At the an estimate of Ce³⁺'s light (PBEsol ΔSCF and a learned potential's force constants, scaled to measurement) level, CaF6Si (space group R-3) shows an estimated energy of Ce³⁺'s 5d-4f emission of 4.53 eV.

At the an estimate of Ce³⁺'s light (r²SCAN+U ΔSCF and a learned potential's force constants, scaled to measurement) level, Ga2O5Sr2 (space group Pbca) shows an estimated energy of Ce³⁺'s 5d-4f emission of 2.76 eV.

At the an estimate of Ce³⁺'s light (r²SCAN+U ΔSCF and a learned potential's force constants, scaled to measurement) level, suolunite (Ca2Si2O5(OH)2·H2O) shows an estimated energy of Ce³⁺'s 5d-4f emission of 3.51 eV.

At the an estimate of Ce³⁺'s light (PBEsol ΔSCF and a learned potential's force constants, scaled to measurement) level, C2GdKO6 (space group C2/c) shows an estimated energy of Ce³⁺'s 5d-4f emission of 3.17 eV.

According to an estimate of Ce³⁺'s light (r²SCAN+U ΔSCF and a learned potential's force constants, scaled to measurement), I6LiRb2Y (space group Fm-3m) has an estimated energy of Ce³⁺'s 5d-4f emission of 3.08 eV.

According to an estimate of Ce³⁺'s light (r²SCAN+U ΔSCF and a learned potential's force constants, scaled to measurement), BaO5Si2 (space group Pnma) has an estimated energy of Ce³⁺'s 5d-4f emission of 3.89 eV.

At the an estimate of Ce³⁺'s light (r²SCAN+U ΔSCF and a learned potential's force constants, scaled to measurement) level, CCaO3 (space group P-1) shows an estimated energy of Ce³⁺'s 5d-4f emission of 3.40 eV.

According to an estimate of Ce³⁺'s light (r²SCAN+U ΔSCF and a learned potential's force constants, scaled to measurement), BaCdCl4 (space group I41/a) has an estimated energy of Ce³⁺'s 5d-4f emission of 3.68 eV.